GGA-PBE predicts that spherocobaltite (CoCO3) (+1.5% uniaxial strain parallel to [0001]) has a unit-cell edge length a of 4.671 Å, a c of 15.29 Å, a crystallographic density D_x of 4.103 g/cm^3, a mean distance to the closest neighbouring atom of 1.462 Å, a shortest C–neighbor distance in the first coordination shell of 1.296 Å and a longest C–X distance (X = first-shell neighbor) of 1.296 Å. In experiments on unstrained CoCO3 (R-3c), the density is 4.24 g/cm³ (X-ray). In experiments on unstrained CoCO3 (cobaltocalcite, R-3c), a = 4.68 Å.
GGA-PBEsol gives Cd7ZnS8 (P3m1) (-0.8% biaxial strain in the (11-20) plane) a unit-cell edge length a of 4.056 Å, a c of 26.47 Å, a crystallographic density D_x of 4.842 g/cm^3, a mean distance to the closest neighbouring atom of 2.473 Å, a shortest S–neighbor distance in the first coordination shell of 2.319 Å and a longest S–X distance (X = first-shell neighbor) of 2.517 Å.
optB88-vdW gives Sc2GaP3 (P-6m2) a mean atomic volume of 19 Å3/atom.
GGA-PBE gives InGa2Al2P5 (Cm) (lattice fixed to that of InGa2Al2As5) a calculated E_gap of 0.9 eV.
MACE-MPA-0 (machine-learned potential) gives Na2YAgBr6 (Fm-3m) (remark: without LO-TO splitting) a highest-frequency Γ mode without LO–TO splitting of 185 cm^-1.
GGA-PBEsol gives Zn2Sc3AlO8 (R-3m) (+2% (0001) biaxial strain) an energy relative to the unstrained structure of 8.648 meV atom⁻¹ and a mean in-plane stress (negative in compression) of 6.263 GPa.
LDA gives Ti3CuAl2 (P2/m) a mean density of states in a window of roughly ±0.4 eV centred on E_F of 0.925 states/eV per atom.
GGA-PBEsol predicts that BaFe2Te3 (Cmcm) has a net spin moment of 1.1 μB/atom.
r²SCAN gives InP3O9 (Cc) (-1% (001) biaxial strain) a unit-cell edge length a of 13.48 Å, a cell length b of 6.545 Å, a c of 9.724 Å, a crystallographic density D_x of 3.420 g/cm^3, a mean distance to the closest neighbouring atom of 1.554 Å and a shortest O–neighbor distance in the first coordination shell of 1.476 Å. When unstrained InP3O9 (monoclinic, Cc) is measured, the density is 3.41 g/cm³ (experimental density).
GW (G0W0 from PBE) predicts that ordered Cs0.5Na0.5F (P4/mmm) has a calculated minimum direct band gap of 7.445 eV.
GGA-PBE gives ordered NiAs0.5Sb0.5 (P-6m2) a mean density of states in a window of roughly ±0.2 eV centred on E_F of 0.519 states/eV per atom and a mean magnitude of the group velocity on the Fermi surface of 5.814 10⁵ m/s.
GGA-PBE predicts that Pt2Al3 (P-3m1) (at 16 GPa) has a unit-cell edge length a of 4.115 Å, a c of 5.098 Å, a crystallographic density D_x of 10.46 g/cm^3, a mean distance to the closest neighbouring atom of 2.457 Å, a shortest Pt–neighbor distance in the first coordination shell of 2.441 Å and a longest Pt–X distance (X = first-shell neighbor) of 2.917 Å. In experiments on Pt2Al3 (Ni2Al3 type, P-3m1) at ambient pressure, a = 4.208, c = 5.172 Å. In experiments on Pt2Al3 (phase not stated) at ambient pressure, the density is 9.862 g/cm³ (phase stable below 1794 K, X-ray).
PET-OMAD-S (machine-learned potential) gives K2CuAs (Cmcm) (-0.75% (001) biaxial strain) an energy relative to the unstrained structure of 0.416 meV atom⁻¹ and a mean in-plane stress (negative in compression) of -0.327 GPa.
GGA-PBEsol predicts that bcc Rb has a mean density of states in a window of roughly ±0.2 eV centred on E_F of 0.891 states/eV per atom and a mean magnitude of the group velocity on the Fermi surface of 7.306 10⁵ m/s.
GGA-PBEsol predicts that NiAs-type CrTe (P63/mmc) has a unit-cell edge length a of 4.036 Å, a c of 5.919 Å, a crystallographic density D_x of 7.144 g/cm^3 and a mean distance to the closest neighbouring atom of 2.760 Å. Experimentally, it has a = 3.989, c = 6.223 Å (NiAs type).
GGA-PBEsol predicts that InNbCS (R3m) has a mean atomic volume of 17 Å3/atom.
EAM (force field) predicts that hexagonal close-packed Zr (-1% uniaxial strain parallel to [11-20]) (remark: without LO-TO splitting) has a highest-frequency Γ mode without LO–TO splitting of 182 cm^-1.
LDA gives a free-standing 2D crystal of MoW2Se6 an ionisation energy of 5.5 eV.
GGA-PBE predicts that GaVC2 (P3m1) has a mean density of states in a window of roughly ±0.4 eV centred on E_F of 0.357 states/eV per atom.
GGA-PBEsol gives Zn3TeO6 (R3) (-2.4% (0001) biaxial strain) an effective mass of electrons of 0.23 m_0.
PET-OMat-S (machine-learned potential) gives InBSb2 (P3m1) an incompressibility of 48 GPa.
HSE06@PBE predicts that Al5C3N (P63mc) has a calculated E_gap of 1.8 eV. Experiment gives Al5C3N (alloy, P63/mmc) a band gap of 2.2 eV.
GGA-PBE predicts that RbLuSe2 (R-3m) ([0001] axis strained by +3%, remaining dimensions unchanged) (remark: without LO-TO splitting) has a highest-frequency Γ mode without LO–TO splitting of 167 cm^-1.
HSE06@PBE gives ordered Mg0.5Zn0.5O (R-3m) (-0.5% (0001) biaxial strain) a calculated minimum direct band gap of 5.193 eV. When Mg0.5Zn0.5O (alloy, P63mc) is measured, the band gap is 4.5 eV (film).